DFT results

Q: What does r2SCAN+rVV10 give for ZnPdTeO6 [P-31c]?
A: The atomic volume is 11.0 Å³ per atom.

Task: estimate the DFT-r2SCAN result for NaCo2S4 [Pm].
Answer: atomic volume 18.1 Å³ per atom

Experiment gives Sr5Nb4O15 (P-3c1) a volume of 13.30 Å³/atom (293 K, diffraction).
Q: What does DFT-HSE06 give for Sr5Nb4O15 [P-3c1]?
A: The atomic volume is 13.3 Å³ per atom.

When Er2O2Se (P-3m1) is measured, the volume is 16.79 Å³/atom (diffraction).
Task: estimate the DFT-HSE06 result for Er2O2Se [P-3m1].
Answer: atomic volume 16.6 Å³ per atom

Q: What does DFT-r2SCAN give for TiCoSi [Pnma] (without spin polarization)?
A: The atomic volume is 12.8 Å³ per atom.

Task: estimate the DFT-r2SCAN result for CaGeN [C2/m].
Answer: atomic volume 17.2 Å³ per atom

Q: What does DFT-r2SCAN give for SrMg2(PO4)2 [P-3]?
A: The atomic volume is 14.3 Å³ per atom.

In experiments on LiLa2MoO6 (P21/c), the volume is 12.54 Å³/atom (295 K, diffraction).
Task: estimate the r2SCAN+U result for LiLa2MoO6 [P21/c].
Answer: atomic volume 12.6 Å³ per atom